Within PET-OMat-S (machine-learned potential), TiRu2Pt2Al3 [P4mm] is found to have a volume of 14 A^3/atom.
Experimentally, ScVO4 (I41/amd) has a volume of 11.72 Å³/atom (diffraction). scheelite-type ScVO₄ [I4₁/a, No. 88] was studied in DFT (r2SCAN), where its volume equals 10 A^3/atom.
Within hybrid DFT (HSE06), Ta₄V₄Fe₃Co intermetallic [P4/nbm, No. 125] (remark: doubtful: the cell isn't fully relaxed) is found to have a volume of 14 A^3/atom.
Within DFT-PBEsol, Hg2Zn2SeTe3 [P1] is found to have a volume of 30 A^3/atom.
Ca₆Sc₂Cu₅Au₃ intermetallic [I4mm, No. 107] was studied in DFT (r2SCAN), where its volume equals 21 A^3/atom.
Within DFT-PBEsol, L21 ScPt₂In is found to have a volume of 17 A^3/atom.
Within DFT-PBEsol, C1 N2 Nb2 Zr1 [P-3m1, No. 164] is found to have a volume of 11 A^3/atom.
rubidium sodium iridium chloride (Rb₂NaIrCl₆) [P-3m1, No. 164] was studied in hybrid DFT (HSE06), where its volume equals 30 A^3/atom.
B1 C3 Ca4 Ru4 [I4mm, No. 107] was studied in HISS, where its volume equals 20 A^3/atom.
niobium molybdenum carbide (NbMoC₂) [P-62m, No. 189] was studied in DFT (r2SCAN), where its volume equals 11 A^3/atom.
NiPtAl [Pnma] was studied in hybrid DFT (HSE06), where its volume equals 13 A^3/atom.
IrCo₅ intermetallic [Cm, No. 8] was studied in SevenNet-0 (machine-learned potential), where its volume equals 11 A^3/atom.
Within PET-OMAD-S (machine-learned potential), calcium lanthanum yttrium carbide (CaLa₃Y₄C₁₆) [I4mm, No. 107] is found to have a volume of 15 A^3/atom.
Experimentally, TiNi2Ga (Fm-3m) has a volume of 12.71 Å³/atom (diffraction). TiNi2Ga [P4/mmm] was studied in DFT-PBEsol, where its volume equals 13 A^3/atom.
Cd1 Hg2 Se2 Te3 Zn2 [Cm, No. 8] was studied in DFT (r2SCAN), where its volume equals 30 A^3/atom.
Within PET-OMat-S (machine-learned potential), SrCa₄Ag₂ intermetallic [P2₁/m, No. 11] is found to have a volume of 35 A^3/atom.
Experiment gives F1 Mg2 N1 (I41/amd) a volume of 11.00 Å³/atom (diffraction). Within PET-OMAD-S (machine-learned potential), F1 Mg2 N1 [I4₁/amd, No. 141] is found to have a volume of 11 A^3/atom.
tantalum sulfide (Ta₃S₄) [P6₃/m, No. 176] was studied in PET-OMat-S (machine-learned potential), where its volume equals 19 A^3/atom.
Within EAM (force field), Co₃Ni intermetallic [Pmmn, No. 59] is found to have a volume of 11 A^3/atom.
Within DFT-PBEsol, vanadium carbide (V₃C) [Pnma, No. 62] is found to have a volume of 11 A^3/atom.
MnFe2Ni [P-6m2] was studied in DFT-PBEsol (remark: doubtful), where its volume equals 10 A^3/atom.
Mo1 S3 Se1 W1 [Pmc2₁, No. 26] was studied in r2SCAN+D3(BJ), where its volume equals 19 A^3/atom.
In2Al3P2As3 [Imm2] was studied in DFT (r2SCAN), where its volume equals 24 A^3/atom.
As1 Bi6 Sb3 Se4 [P1, No. 1] was studied in DFT (r2SCAN), where its volume equals 32 A^3/atom.